With PBE, we obtain for the (110) face of Fe₂CoNi (space group P4/mmm, #123) (thickness t = 6.2 Å) a calculated band gap of 0.00 eV.
Calculations on SnGeSi₂O₈ (space group P1, #1) with HSE06@PBE yield a calculated band gap of 4.86 eV.
With r2SCAN, we obtain for the (110) face of Ac (space group Fm3̄m, #225) (thickness t = 11.7 Å) a calculated band gap of 0.00 eV.
With PBE, we obtain for the (110) face of tetragonal zircon BiVO₄ (space group I4₁/amd, #141) (thickness t = 5.2 Å) a calculated band gap of 3.17 eV.
With LDA, we obtain for the (112̄0) face of IrCo (space group R3̄m, #166) (thickness t = 5.2 Å) a calculated band gap of 0.00 eV.
Calculations on Al₂PO₅ (space group P1̄, #2) with revPBE+D3(BJ) yield a calculated band gap of 3.72 eV.
With PBE+D3(BJ), we obtain for a 2D form of TiS₂ (space group P3̄m1, #164) (3-layer-thick film) a calculated band gap of 0.00 eV. In experiments on TiS2 (P-3m1), the band gap is 1.0 eV (film, 1 layer, ARPES).
With PBE, we obtain for a slab model of the (100) surface of HfTi₂ (slab thickness ca. 7 Å, Miller indices {111} in the underlying cubic lattice, Ta substitution at the outermost Ti positions) a calculated band gap of 0.00 eV.
With r2SCAN, we obtain for a slab model of the (111) surface of Ru (about 11 Å thick, with copper in place of the outermost ruthenium) a calculated band gap of 0.00 eV.
With PW91, we obtain for the (100) face of α-RbC₂N₃ (thickness t = 8.6 Å) a calculated band gap of 4.54 eV.
With HSE06, we obtain for monoclinic InTaO₄ a calculated band gap of 5.30 eV.
With HSE06@PBE, we obtain for a (111) film of Rb2S (about 9 Å thick, with K for the outermost Rb) a calculated band gap of 2.76 eV.